Computed values

compound	symmetry	case	experiment	functional	remark	result
MgMnHfS4	#74	-	-	r2SCAN + spin-orbit coupling	-	orbital moments (spins along c, Mn) 0.005 μB; orbital moments (spins along b, Mn) 0.004 μB
FeNi4	#87	-	FeNi4 (Fm-3m): magnetic anisotropy constant 0.00015 MJ/m³ (K1)	r2SCAN + spin-orbit coupling	-	magnetic anisotropy constant 0.44 MJ/m³; magnetic anisotropy energy 0.030 meV per magnetic atom; magnetic anisotropy field 0.88 T; magnetic hardness parameter 0.59; bound on the energy product 318 kJ/m³
YHfPt	#62	-	-	r2SCAN	-	field gradient Vzz (Pt) 26.4 ×10²¹ V/m²; field gradient's asymmetry (Pt) 0.08
KHgCrF6	P-31c	-	-	r2SCAN+U	-	field gradient Vzz (Hg) 15.8 ×10²¹ V/m²; field gradient's asymmetry (Hg) 0.00
MnNi6Pt12	#148	-	-	r2SCAN + spin-orbit coupling	-	magnetic anisotropy constant 0.56 MJ/m³; magnetic anisotropy energy 0.13 meV per magnetic atom; magnetic anisotropy field 2.3 T; magnetic hardness parameter 1.40; bound on the energy product 71 kJ/m³
Ni5RhPt4	#123	-	-	r2SCAN + spin-orbit coupling	-	orbital moments (spins along c, Rh) 0.071 μB; orbital moments (spins along a, Rh) 0.075 μB
RhSb3	#204	on the HSE06 structure	-	G0W0 from HSE06	-	calculated least direct gap 0.13 eV
RbK2Au3Sb2	#166	-	-	r2SCAN+rVV10	-	field gradient Vzz (Au) -40.1 ×10²¹ V/m²; field gradient's asymmetry (Au) 0.21; quadrupole coupling size (Au) 530 MHz; highest NQR line (Au) 267 MHz
Mg3HgO4	#65	La-on-Hg substitution, in equilibrium with the phases into which the crystal would decompose	-	r2SCAN with HSE06 band edges	further charges may be stable	formation energy with Fermi level in mid gap 1.33 eV
Sc6AgC4	#63	-	-	r2SCAN	-	volume 15 Å³/atom
YAgSe2	#19	-	-	HSE06 + spin-orbit coupling	-	undoped carriers of each sign (900 K) 2.5e+14 per cm³
Pd3Pt2Au	#123	-	-	r2SCAN	-	universal anisotropy index 1.3
Sr2AuP	#11	-	-	r2SCAN+rVV10	-	field gradient Vzz (Au) 26.6 ×10²¹ V/m²; field gradient's asymmetry (Au) 0.36; quadrupole coupling size (Au) 352 MHz; highest NQR line (Au) 180 MHz
Cu2ZnSnSe2S2	#42	-	-	r2SCAN	-	rms displacement at 298 K (Sn, a) 0.096 Å; rms displacement at 298 K (Sn, b) 0.094 Å; rms displacement at 298 K (Sn, c) 0.094 Å; rms displacement at 298 K (Se, a) 0.106 Å; rms displacement at 298 K (Se, b) 0.095 Å; rms displacement at 298 K (Se, c) 0.095 Å
Ca2Au2In	P4/mbm	-	-	r2SCAN	-	field gradient Vzz (Au) 24.8 ×10²¹ V/m²; field gradient's asymmetry (Au) 0.30
MgCoFeO4	#91	-	-	r2SCAN+U	-	electron density of states mass 15 m_e; effective density of conduction states at 300 K 1.4e+21 per cm³; distance to the next conduction band of its spin 0.00 eV; hole mass 7.6 m_e; hole density of states mass 7.4 m_e; effective density of valence states at 300 K 5.1e+20 per cm³
Ca4Ag3Au	#25	gold-197 Mössbauer spectra	-	r2SCAN	-	quadrupole splitting (Au) 1.40 mm/s; field gradient Vzz (Au) 12.2 ×10²¹ V/m²; field gradient's asymmetry (Au) 0.73
MnCo	#74	-	-	r2SCAN	-	Curie Weiss temperature 605 K
MgCoSb	#166	-	-	r2SCAN	-	Curie Weiss temperature -222 K
Zn3In2Se6	#146	-	-	r2SCAN+rVV10 and r2SCAN	-	hole polaron mass 0.81 m_e
Ca2Mn2C2N	C2/m	-	-	r2SCAN + spin-orbit coupling	-	orbital moments (spins along [−0.48 0 1], Mn) 0.013 μB
Pb4V2O4(Se2O5)(SeO3)4	Fdd2	on the r2SCAN structure	-	G0W0 and the Bethe-Salpeter equation, for the lowest exciton, which may be dark or indirect	-	calculated optical gap 2.98 eV
MgIrCuZn	#47	-	-	r2SCAN	-	quadrupole coupling size (Ir) 182 MHz; highest NQR line (Ir) 99.4 MHz
LaCuOSe	P4/nmm	on the r2SCAN structure	band gap 2.8 eV (powder, diffuse reflectance absorption edge)	G0W0 from PBE	-	calculated band gap 2.7 eV
Sc4Rh2PtAu	R-3m	197Au Mössbauer spectrum	-	r2SCAN	-	quadrupole splitting (Au) -0.16 mm/s; field gradient Vzz (Au) -1.54 ×10²¹ V/m²; field gradient's asymmetry (Au) 0.00
Pa2ZrSe6	#12	-	-	r2SCAN+rVV10	-	field gradient Vzz (Zr) -3.27 ×10²¹ V/m²; field gradient's asymmetry (Zr) 0.43; quadrupole coupling size (Zr) 13.9 MHz; highest NQR line (Zr) 4.03 MHz
CrNbS4	#10	-	-	r2SCAN + spin-orbit coupling	-	orbital moments (spins along [0.04 0 1], Cr) -0.018 μB; orbital moments (spins along b, Cr) -0.013 μB
Sr3AuSn3Bi2	#189	gold-197 Mössbauer spectra	-	r2SCAN+rVV10	-	quadrupole splitting (Au) -0.51 mm/s; field gradient Vzz (Au) -4.84 ×10²¹ V/m²; field gradient's asymmetry (Au) 0.00
RhAs2O6	C2/m	-	-	r2SCAN	-	electron mass (at 18° from [101]) 0.63 m_e; electron mass (along b) 1.8 m_e; electron mass (at 14° from [10−1]) 14 m_e
zinc-blende GeSi	F-43m	interstitial F	-	r2SCAN with HSE06 band edges	-	transition level above valence band (+1/-1) 0.34 eV
Ba2Ag3AuZn4	P-4m2	197Au Mössbauer spectrum	-	r2SCAN	-	quadrupole splitting (Au) 2.60 mm/s; field gradient Vzz (Au) 24.5 ×10²¹ V/m²; field gradient's asymmetry (Au) 0.00
MgHf2O5	#63	O-site vacancy, site 8f at 0 0.05 0.11	-	r2SCAN with HSE06 band edges	further charges may be stable	transition level below conduction band (-1/-2) 0.50 eV